First-principles data

When CaSc2NbO6 (R32) (at 3 GPa) is calculated with DFT (PBE), the electronic DOS in a window of about ±0.2 eV centered on the Fermi energy is 0.441 states/eV per atom. We ran RPBE on ScTiC₂ (R3̄m, #166) (+2% strain along [0001], no Poisson relaxation) and found that its electronic DOS in a window of about ±0.2 eV centered on the Fermi energy is 0.435 states/eV per atom and its Fermi-surface average of v_F is 5.561 10⁵ m/s. We ran DFT (r2SCAN) on Zr₂Ti₂NbN₅ (C2/m, #12) (-3% biaxial strain parallel to (001), zero out-of-plane strain) and found that its electronic DOS in a window of about ±0.2 eV centered on the Fermi energy is 0.359 states/eV per atom, its strain-induced change in total energy is 44.05 meV/atom and its average in-plane normal stress (+ tensile, − compressive) is -23.08 GPa. We ran DFT (PBE) on Pt3NiSi4 (Pm) (+1% biaxial strain in the (001) plane) and found that its electronic DOS in a window of about ±0.2 eV centered on the Fermi energy is 0.273 states/eV per atom, its strain-induced change in total energy is 2.192 meV/atom and its average in-plane normal stress (+ tensile, − compressive) is 2.487 GPa. We ran DFT (PBEsol) on cubic Laves phase CaPt₂ and found that its electronic DOS in a window of about ±0.2 eV centered on the Fermi energy is 0.707 states/eV per atom. We ran rev-vdW-DF2 on HfMoSe₃Te (P3m1, #156) (ε_biax = +2% in the (0001) plane) and found that its electronic DOS in a window of about ±0.2 eV centered on the Fermi energy is 0.345 states/eV per atom, its strain-induced change in total energy is 6.652 meV/atom and its average in-plane normal stress (+ tensile, − compressive) is 2.506 GPa. We ran DFT (PBE) on CuO (P4₂/mmc, #131) (ε_biax = -1.2% in the (001) plane) and found that its electronic DOS in a window of about ±0.2 eV centered on the Fermi energy is 0.557 states/eV per atom and its Fermi-surface average of v_F is 2.996 10⁵ m/s. When CuGe₂SnO₅ (P3m1, #156) is calculated with DFT-LDA, the electronic DOS in a window of about ±0.2 eV centered on the Fermi energy is 0.251 states/eV per atom, the spin polarisation near the Fermi level is -46.59 % and the maximum site-projected spin moment is 0.149 Bohr magnetons. When CdSnHg2Se4 (Pmmm) (-1.5% biaxial strain in the (001) plane) is calculated with DFT (PBEsol) (remark: doubtful: the k-mesh, or the interpolation on it, may be too coarse), the electronic DOS in a window of about ±0.2 eV centered on the Fermi energy is 0.214 states/eV per atom. We ran WC on CrB-type NiB (ε_[001] = -1.5%, uniaxial) and found that its electronic DOS in a window of about ±0.2 eV centered on the Fermi energy is 0.280 states/eV per atom and its Fermi-surface average of v_F is 4.728 10⁵ m/s. When Ni (+1.5% biaxial strain parallel to (001), zero out-of-plane strain) is calculated with WC, the electronic DOS in a window of about ±0.2 eV centered on the Fermi energy is 1.756 states/eV per atom, the Fermi-surface average of v_F is 2.739 10⁵ m/s, the spin polarisation near the Fermi level is -79.49 % and the maximum site-projected spin moment is 0.696 Bohr magnetons. As measured, unstrained Ni (Fm-3m) has an ordered moment of 0.6 μB (for Ni, reduced to saturation at 0 K). When La₂TiFeO₆ (P4/mmm, #123) is calculated with DFT-LDA, the electronic DOS in a window of about ±0.2 eV centered on the Fermi energy is 0.392 states/eV per atom, the spin polarisation near the Fermi level is -55.72 % and the maximum site-projected spin moment is 0.854 Bohr magnetons. When Pb₂Si₃C₃Sn₂ (P3m1, #156) is calculated with rSCAN, the electronic DOS in a window of about ±0.2 eV centered on the Fermi energy is 0.307 states/eV per atom. When Ga3BSb4 (R3m) is calculated with DFT (PBEsol), the electronic DOS in a window of about ±0.2 eV centered on the Fermi energy is 0.038 states/eV per atom. We ran DFT (PBE) on beta-V₂H (C2/m, #12) (ε_biax = +2% in the (001) plane) and found that its electronic DOS in a window of about ±0.2 eV centered on the Fermi energy is 0.715 states/eV per atom, its Fermi-surface average of v_F is 3.390 10⁵ m/s, its strain-induced change in total energy is 6.452 meV/atom and its average in-plane normal stress (+ tensile, − compressive) is 5.416 GPa. When InNbS₄ (R3̄m, #166) is calculated with DFT-LDA, the electronic DOS in a window of about ±0.2 eV centered on the Fermi energy is 0.485 states/eV per atom, the VRH shear modulus G is 36.58 GPa, the modulus of elasticity (Hill average) is 96.69 GPa, the single-crystal elastic constant C11 is 165.4 GPa, the single-crystal elastic constant C12 is 54.80 GPa and the single-crystal elastic constant C13 is 65.20 GPa. When GaAl₂N₂As (I4̄m2, #119) is calculated with rev-vdW-DF2, the electronic DOS in a window of about ±0.2 eV centered on the Fermi energy is 0.141 states/eV per atom. When Cu₃Al (Pmmm, #47) is calculated with DFT (PBEsol), the electronic DOS in a window of about ±0.2 eV centered on the Fermi energy is 0.283 states/eV per atom and the Fermi-surface average of v_F is 10.15 10⁵ m/s. We ran DFT (PBEsol) on Sc₂YN₃ (P3̄m1, #164) (lattice parameters set to Sc₂InN₃ values) and found that its electronic DOS in a window of about ±0.2 eV centered on the Fermi energy is 0.034 states/eV per atom. We ran DFT (r2SCAN) on CrTaS₄ (P6̄m2, #187) (ε_biax = +3% in the (0001) plane) and found that its electronic DOS in a window of about ±0.2 eV centered on the Fermi energy is 0.510 states/eV per atom. When AgAu₂ (Cmcm, #63) (ε_biax = +1% in the (001) plane) is calculated with DFT (PBE), the electronic DOS in a window of about ±0.2 eV centered on the Fermi energy is 0.289 states/eV per atom, the strain-induced change in total energy is 1.045 meV/atom and the average in-plane normal stress (+ tensile, − compressive) is 0.754 GPa. When Nb2InC MAX phase (P63/mmc) (+0.75% biaxial strain in the (11-20) plane) is calculated with DFT (PBEsol), the electronic DOS in a window of about ±0.2 eV centered on the Fermi energy is 0.446 states/eV per atom, the strain-induced change in total energy is 1.699 meV/atom and the average in-plane normal stress (+ tensile, − compressive) is 2.634 GPa. We ran DFT (r2SCAN) on TiNbSe₂Te₂ (Pm, #6) and found that its electronic DOS in a window of about ±0.2 eV centered on the Fermi energy is 0.522 states/eV per atom. We ran WC on Si₃GeSn₂ (Imm2, #44) (ε_[001] = +1.6%, uniaxial) and found that its electronic DOS in a window of about ±0.2 eV centered on the Fermi energy is 0.106 states/eV per atom. We ran DFT (PBEsol) on AgSiF₆ (P1̄, #2) and found that its electronic DOS in a window of about ±0.2 eV centered on the Fermi energy is 0.674 states/eV per atom. When tetragonal NbRu (+2.4% strain along [110], no Poisson relaxation) is calculated with DFT (r2SCAN), the electronic DOS in a window of about ±0.2 eV centered on the Fermi energy is 1.094 states/eV per atom and the Fermi-surface average of v_F is 4.775 10⁵ m/s. When RuCoNiSi6 (P3m1) is calculated with DFT (PBEsol), the electronic DOS in a window of about ±0.2 eV centered on the Fermi energy is 0.364 states/eV per atom. When CaReSbBi (I4/mmm, #139) is calculated with WC, the electronic DOS in a window of about ±0.2 eV centered on the Fermi energy is 0.701 states/eV per atom. We ran DFT (PBE) on Ti2CN (R-3m) (on the lattice of Hf2CN) and found that its electronic DOS in a window of about ±0.2 eV centered on the Fermi energy is 0.448 states/eV per atom, its Fermi-surface average of v_F is 4.640 10⁵ m/s, its direction-averaged Drude plasma frequency is 5.114 eV, its basal-plane Drude plasma energy ħω_p is 5.255 eV, its c-axis unscreened plasma energy is 4.820 eV and its ρ × λ (directional average) is 9.873 10⁻¹⁶ Ω m². When Na₆SiSe (P6̄m2, #187) is calculated with DFT (PBEsol), the electronic DOS in a window of about ±0.2 eV centered on the Fermi energy is 0.269 states/eV per atom. When TaHf₄C₂N₃ (R3̄m, #166) is calculated with DFT (PBEsol), the electronic DOS in a window of about ±0.2 eV centered on the Fermi energy is 0.283 states/eV per atom. When Hf3Ge (Pm-3n) (on the lattice of Nb3Ge) is calculated with DFT-LDA, the electronic DOS in a window of about ±0.2 eV centered on the Fermi energy is 1.049 states/eV per atom.